{"formula": "TaWMoC2", "sg": "R3m, No. 160", "xc": "optB88-vdW", "electronic density of states near the Fermi level (within about 0.2 eV) [states/eV per atom]": 0.537}
{"formula": "Nb", "sg": "Im-3m, No. 229", "xc": "PBEsol", "electronic density of states near the Fermi level (within about 0.2 eV) [states/eV per atom]": 1.495, "mean magnitude of the group velocity on the Fermi surface [10⁵ m/s]": 5.695, "orientationally averaged unscreened plasma frequency [eV]": 9.374, "⟨ρλ⟩ (orientational average) [10⁻¹⁶ Ω m²]": 3.861, "expt.": "plasma energy = 7.21 eV (from infrared Drude fit, optical), product of resistivity and mean free path = 3.7 10⁻¹⁶ Ω m² (the empirical constant of Goodman and Kuhn)"}
{"formula": "hexagonal HfB2", "xc": "r2SCAN", "electronic density of states near the Fermi level (within about 0.2 eV) [states/eV per atom]": 0.090, "orientationally averaged unscreened plasma frequency [eV]": 4.775, "ab-plane unscreened plasma frequency [eV]": 4.842, "c-axis Drude plasma frequency [eV]": 4.638, "⟨ρλ⟩ (orientational average) [10⁻¹⁶ Ω m²]": 22.19, "basal-plane resistivity scaling figure of merit (ρ0λ) [10⁻¹⁶ Ω m²]": 21.55}
{"formula": "ZrGa2Al", "sg": "Fm-3m, No. 225", "case": "in the ZrCu2Al lattice", "xc": "PBEsol+SOC", "electronic density of states near the Fermi level (within about 0.2 eV) [states/eV per atom]": 0.856, "mean magnitude of the group velocity on the Fermi surface [10⁵ m/s]": 4.595}